{"compound": "Sn2Ca6O", "space_group": "Fm-3m, no. 225", "method": "DFT-HSE06", "theoretical energy band gap [eV]": 0.65}
{"compound": "La2Zr2O7 (110) covered by Bi2In4S9 (001)", "method": "r²SCAN+rVV10", "work of separation [J m-2]": 0.888, "shortest distance across the interface [Å]": 2.11, "potential step due to the interface dipole [eV]": 1.51}
{"compound": "Zn8Ni4Na", "space_group": "I4/mmm, no. 139", "method": "DFT-r2SCAN", "net magnetization [μB/atom]": 0.00}
{"compound": "Cu/GaAs (110)", "method": "DFT-r2SCAN", "specific interface energy γ_i [J m-2]": 1.10}
{"compound": "NaCl (100) on top of Bi2SiO5 (100)", "method": "r²SCAN+rVV10 with HSE06 band edges", "valence band lineup (film measured from the substrate) [eV]": -0.565, "conduction band lineup (film measured from the substrate) [eV]": 2.38}
{"compound": "NbSb2 (001) covered by MnSb (10-10)", "method": "r²SCAN+rVV10", "work of separation [J m-2]": 1.54, "shortest distance across the interface [Å]": 2.76, "Φ(film) − Φ(substrate) [eV]": 0.930}
{"compound": "GaY3O6", "space_group": "Cmc21, no. 36", "method": "DFT-HSE06", "theoretical smallest direct gap [eV]": 5.57, "theoretical electronic band gap E_g with SOC included [eV]": 5.45, "experiment": "band gap = 5.49 eV (powder, UV-visible absorption)"}
{"compound": "Fm-3m YSb(100) on Pnnm In4Se3(010)", "method": "r²SCAN+rVV10 with HSE06 band edges", "remark": "this method failed a lab check: a barrier's change between two metals on one substrate", "φ_Bn [eV]": 0.238, "φ_Bp [eV]": 0.385}
{"compound": "Ta (110) deposited on ZnCl2 (110), fit 3", "method": "r²SCAN+rVV10 with HSE06 band edges", "remark": "this method failed a lab check: a barrier's change between two metals on one substrate", "φ_Bn [eV]": 1.21, "φ_Bp [eV]": 4.36}
{"compound": "I-4 InPS4(100) on C2/m Ga2O3(100)", "method": "r²SCAN+rVV10", "work of separation [J m-2]": 0.214, "shortest distance across the interface [Å]": 2.90, "potential step due to the interface dipole [eV]": -0.401}
{"compound": "Na2S5 (110) covered by ScAlN2 (010) [wurtzite (10-10)]", "method": "r²SCAN+rVV10", "work of separation [J m-2]": 1.30, "shortest distance across the interface [Å]": 1.67, "potential step due to the interface dipole [eV]": -0.177}
{"compound": "Zr (10-10) deposited on BaTe2 (112)", "method": "r²SCAN+rVV10 with HSE06 band edges", "remark": "this method failed a lab check: a barrier's change between two metals on one substrate", "φ_Bn [eV]": 0.338, "φ_Bp [eV]": 0.741}
{"compound": "AgGaS2 (110) on top of LiBr (110)", "method": "r²SCAN+rVV10 with HSE06 band edges", "valence band lineup (film measured from the substrate) [eV]": 1.70, "conduction band lineup (film measured from the substrate) [eV]": -2.17}
{"compound": "MnGa (110) covered by AlB2-type YSi2 (11-20)", "method": "r²SCAN+rVV10", "work of separation [J m-2]": 1.89, "shortest distance across the interface [Å]": 2.41, "Φ(film) − Φ(substrate) [eV]": -0.624}
{"compound": "Fe3Pd4", "space_group": "C2/m", "method": "DFT-r2SCAN", "net magnetization [μB/atom]": 1.51}
{"compound": "InAs (110) covered by BaS (100)", "method": "r²SCAN+rVV10", "work of separation [J m-2]": 0.367, "shortest distance across the interface [Å]": 2.66, "potential step due to the interface dipole [eV]": -1.15}
{"compound": "YI3 (0001) covered by YCu5 (0001)", "method": "r²SCAN+rVV10", "remark": "this method failed a lab check: work of separation", "work of separation [J m-2]": 0.393}
{"compound": "Nd2O2Se (01-11) on top of SnO2 (100)", "method": "r²SCAN+rVV10 with HSE06 band edges", "remark": "4f levels left out", "valence band lineup (film measured from the substrate) [eV]": 2.86, "conduction band lineup (film measured from the substrate) [eV]": 2.99}
{"compound": "tetragonal HfO2 (100) covered by NdNbO4 (010)", "method": "r²SCAN+rVV10", "work of separation [J m-2]": 1.68, "shortest distance across the interface [Å]": 2.16, "potential step due to the interface dipole [eV]": 0.0477}
{"compound": "MoO3 (100) covered by GaSb (100)", "method": "r²SCAN+rVV10", "work of separation [J m-2]": 0.491, "shortest distance across the interface [Å]": 1.94, "potential step due to the interface dipole [eV]": -2.18}
{"compound": "Pm-3n V3Sn(110) on F-43m ZnSe(110)", "method": "r²SCAN+rVV10", "shortest distance across the interface [Å]": 2.42, "potential step due to the interface dipole [eV]": -0.272}
{"compound": "Cm ScAl3N4(010) [wurtzite (11-20)] on Ibam SiSe2(100)", "method": "r²SCAN+rVV10 with HSE06 band edges", "valence band lineup (film measured from the substrate) [eV]": 0.354, "conduction band lineup (film measured from the substrate) [eV]": 2.74}
{"compound": "B2O3 (01-11) covered by hexagonal Co (0001)", "method": "r²SCAN+rVV10", "remark": "this method failed a lab check: work of separation", "work of separation [J m-2]": 0.614}
{"compound": "RbPrSe2 (10-14) on top of Ge (100)", "method": "r²SCAN+rVV10 with HSE06 band edges", "remark": "4f levels left out", "valence band lineup (film measured from the substrate) [eV]": -1.71, "conduction band lineup (film measured from the substrate) [eV]": 0.139}
{"compound": "P63/mmc Ru(0001) on R3m InSe(0001)", "method": "r²SCAN+rVV10", "shortest distance across the interface [Å]": 2.49, "potential step due to the interface dipole [eV]": 0.604}
{"compound": "In3Pd2Hf3", "space_group": "P-62m, no. 189", "method": "DFT-r2SCAN", "weight gain in the first step of magnesium uptake [%]": 0.9}
{"compound": "P21/m TaSe3(10-1) on Imm2 Cu2SnTe3(010)", "method": "r²SCAN+rVV10", "work of separation [J m-2]": 0.217, "shortest distance across the interface [Å]": 3.21, "Φ(film) − Φ(substrate) [eV]": 0.701}
{"compound": "MgF2 (110) on top of CdTe (110)", "method": "r²SCAN+rVV10 with HSE06 band edges", "valence band lineup (film measured from the substrate) [eV]": -5.39, "conduction band lineup (film measured from the substrate) [eV]": 2.95}
{"compound": "BaMoO4 (112) covered by Li3N (10-10)", "method": "r²SCAN+rVV10", "work of separation [J m-2]": 0.684, "shortest distance across the interface [Å]": 1.93, "potential step due to the interface dipole [eV]": -0.317}
{"compound": "cerium monoantimonide (CeSb)", "space_group": "Fm-3m, no. 225", "method": "DFT-r2SCAN", "formation enthalpy [eV/atom]": -1.41, "experiment": "formation enthalpy = -1.306 eV/atom (calorimetry)"}
{"compound": "Sb2TeSe2 (0001) on top of ZnAl2S4 (111)", "method": "r²SCAN+rVV10 with HSE06 band edges", "valence band lineup (film measured from the substrate) [eV]": 0.332, "conduction band lineup (film measured from the substrate) [eV]": -2.58}
{"compound": "AgIn5Se8 (001) covered by Pd3Sn (100)", "method": "r²SCAN+rVV10", "shortest distance across the interface [Å]": 2.47, "potential step due to the interface dipole [eV]": -0.268}